- cubic vanadium iron cobalt silicide (VFeCoSi) (F-43m): vdW-DF-cx net magnetization 0.48 μ_B/atom; vs experimental value: VFeCoSi (alloy, Fm-3m): saturation moment per atom = 0.525 μB (film, 10 K, saturation magnetisation)
- tetragonal tantalum cobalt silicide (Ta8CoSi3) (P422): OFR2 atomic volume 15.7 Å3/atom